PET-OMat-S (machine-learned potential) predicts that LaCu4In (space group F-43m) has an isotropic shear modulus μ (Hill approximation) of 34.83 GPa, a Hill-averaged Young's modulus of 91.80 GPa, an elastic modulus C11 of 117.4 GPa, an elastic modulus C12 of 67.25 GPa, an elastic modulus C44 of 43.40 GPa and a Poisson's ratio (Voigt–Reuss–Hill average) of 0.318. PET-OMAD-S (machine-learned potential) predicts that Pt2AuCuPd4 (space group I4/mmm, no. 139) has an isotropic shear modulus μ (Hill approximation) of 54.19 GPa, a Hill-averaged Young's modulus of 149.6 GPa, an elastic modulus C11 of 278.3 GPa, an elastic modulus C12 of 151.1 GPa, an elastic modulus C13 of 192.5 GPa and an elastic modulus C33 of 251.0 GPa. r2SCAN predicts that Ni2Pd3AuZn6 (space group I4mm, no. 107) has an isotropic shear modulus μ (Hill approximation) of 48.94 GPa, a Hill-averaged Young's modulus of 133.1 GPa, a Poisson's ratio (Voigt–Reuss–Hill average) of 0.360, a longitudinal sound velocity vl (polycrystalline) of 4.595 km s⁻¹, a S-wave velocity of the polycrystalline material of 2.152 km s⁻¹ and a Debye temperature (elastic) of 303.4 K. SevenNet-0 (machine-learned potential) gives Ca2Bi2O7 (space group Imma, no. 74) an isotropic shear modulus μ (Hill approximation) of 55.13 GPa, a Hill-averaged Young's modulus of 140.4 GPa, a Poisson's ratio (Voigt–Reuss–Hill average) of 0.273, a longitudinal sound velocity vl (polycrystalline) of 5.322 km s⁻¹, a S-wave velocity of the polycrystalline material of 2.974 km s⁻¹ and a Debye temperature (elastic) of 401.7 K. PET-OMat-S (machine-learned potential) predicts that Ba2Y2Bi2S (space group I4/mmm, no. 139) has an isotropic shear modulus μ (Hill approximation) of 15.89 GPa, a Hill-averaged Young's modulus of 41.66 GPa, an elastic modulus C11 of 91.43 GPa, an elastic modulus C12 of 17.33 GPa, an elastic modulus C13 of 14.77 GPa and an elastic modulus C33 of 60.42 GPa. r2SCAN gives ZnSe (space group Cmc21, no. 36) an isotropic shear modulus μ (Hill approximation) of 29.45 GPa, a Hill-averaged Young's modulus of 76.76 GPa, a Poisson's ratio (Voigt–Reuss–Hill average) of 0.303, a longitudinal sound velocity vl (polycrystalline) of 4.449 km s⁻¹, a S-wave velocity of the polycrystalline material of 2.365 km s⁻¹ and a Debye temperature (elastic) of 277.6 K. Experimentally, ZnSe (F-43m) has a shear modulus of 29.1 GPa, a Young's modulus of 70.3 GPa (polycrystal, CVD material), a longitudinal speed of sound of 4.27 km/s (298 K), a transverse speed of sound of 2.46 km/s and a Debye temperature of 273 K. Experimentally, ZnSe (sphalerite, F-43m) has a Poisson's ratio of 0.28 (CVD material). PET-OMat-S+D3(BJ) (machine-learned potential) predicts that In2Ga3PAs4 (space group Imm2, no. 44) has an isotropic shear modulus μ (Hill approximation) of 31.41 GPa, a Hill-averaged Young's modulus of 80.56 GPa, a Poisson's ratio (Voigt–Reuss–Hill average) of 0.283, a HV (empirical estimate) of 4.742 GPa, a longitudinal sound velocity vl (polycrystalline) of 4.459 km s⁻¹ and a S-wave velocity of the polycrystalline material of 2.454 km s⁻¹. PET-OMat-S (machine-learned potential) predicts that HfTaAg (space group P4/nmm, no. 129) has an isotropic shear modulus μ (Hill approximation) of 56.27 GPa, a Hill-averaged Young's modulus of 147.6 GPa, an elastic modulus C11 of 178.4 GPa, an elastic modulus C12 of 107.0 GPa, an elastic modulus C13 of 104.9 GPa and an elastic modulus C33 of 181.4 GPa.